{"compound": "MnP-type WP", "space_group": "Pnma", "system": "at 12 GPa", "method": "LDA (VWN)", "DOS within ~0.2 eV of EF [states/eV per atom]": 0.402}
{"compound": "Cu3In2AlO6", "space_group": "C2/m, monoclinic", "system": "uniaxial strain ∥ [100]: +2%", "method": "optB88-vdW", "average electron effective mass [mₑ]": 0.43}
{"compound": "ordered GaTe0.5S0.5", "space_group": "R-3m, rhombohedral", "method": "DFT (PBE)", "density of states at the Fermi level [states/eV per atom]": 0.423, "average band velocity magnitude at EF [10⁵ m/s]": 9.544}
{"compound": "ordered CsCl0.5Br0.5", "space_group": "P4/mmm, tetragonal", "system": "-3% equibiaxial strain in (001)", "method": "r2SCAN meta-GGA", "ΔE vs. the undeformed cell [meV atom⁻¹]": 8.979, "mean biaxial stress (tension positive) [GPa]": -1.210}
{"compound": "ScAlSi2O7", "space_group": "C2, monoclinic", "method": "DFT (PBE)", "calculated smallest direct gap [eV]": 4.599}
{"compound": "ordered Ta0.5Nb0.5As0.5P0.5", "space_group": "Cm, monoclinic", "system": "uniaxial strain ∥ [010]: +1.5%", "method": "DFT (PBEsol)", "a-axis lattice constant [Å]": 11.89, "cell parameter along the b axis [Å]": 3.413, "c lattice constant [Å]": 10.10, "ρ [g/cm3]": 9.619, "avg. NN distance rNN [Å]": 2.540, "smallest first-neighbour distance of tantalum [Å]": 2.499}
{"compound": "In3Bi", "space_group": "Fm-3m, cubic", "method": "PBE+D3(BJ)", "heat of formation [eV/atom]": 0.02}
{"compound": "TaSi2 (tantalum disilicide)", "space_group": "I4/mmm, tetragonal", "method": "PET-OMAD-S (machine-learned potential)", "compression modulus [GPa]": 173, "measured": "TaSi2 (P6422): bulk modulus 192.5 GPa (295 K, resonant ultrasound spectroscopy)"}
{"compound": "ordered Ca0.5Sr0.5O2", "space_group": "I422, tetragonal", "method": "vdW-DF2", "remark": "without LO-TO splitting", "highest optical phonon frequency at Γ [cm^-1]": 737}
{"compound": "GaB3N2P2", "space_group": "P3m1, trigonal", "method": "DFT (PBEsol)", "average electron effective mass [mₑ]": 0.34}
{"compound": "elpasolite K2NaFeF6", "method": "MACE-MPA-0 (machine-learned potential)", "V/N [Å³/atom]": 15.4}
{"compound": "Mg2SSe", "space_group": "R3m", "method": "DFT-LDA", "ρ [g/cm3]": 2.805, "avg. NN distance rNN [Å]": 2.456, "a-axis lattice constant [Å]": 4.056, "c lattice constant [Å]": 19.90, "average distance from the Mg site to its 4 nearest neighbors [Å]": 2.486}